First-principles data

DFT (PBEsol) predicts that Cd2SiO4 (Fd-3m) has a volume of 11.8 Å^3/atom.

PET-MAD-S 1.6 (machine-learned potential) predicts that SnSi5Ge6 (Pm) has a volume of 22.5 Å^3/atom.

MACE-MPA-0 (machine-learned potential) gives GdSc4In3O12 (P3m1) a volume of 12.3 Å^3/atom.

SevenNet-l3i5 (machine-learned potential) predicts that MnZnOTe (P3m1) has a volume of 21.1 Å^3/atom.

r2SCAN meta-GGA predicts that YAlSc4In2N8 (C2/m) has a volume of 11.8 Å^3/atom.

PBE+D3(BJ) predicts that W3MoSe4Te3S (Pm) has a volume of 21.2 Å^3/atom.

DFT (PBE) predicts that L10 AgAu (P4/mmm) has a volume of 17.8 Å^3/atom.

PET-MAD-S 1.6 (machine-learned potential) predicts that WC-type NbN (P-6m2) has a volume of 11.0 Å^3/atom. When NbN (P-6m2) is measured, the volume is 10.44 Å³/atom (diffraction).

SevenNet-l3i5 (machine-learned potential) predicts that Ba5SrGaBiO2 (Pmm2) has a volume of 33.3 Å^3/atom.

PET-MAD-S 1.6 (machine-learned potential) predicts that Mg2PCl (P3m1) has a volume of 21.5 Å^3/atom.

PET-OMat-S+D3(BJ) (machine-learned potential) gives GaAlO3 (R-3) a volume of 9.2 Å^3/atom.

DFT (PBE) predicts that HfSnSi2O8 (I-4m2) has a volume of 11.0 Å^3/atom.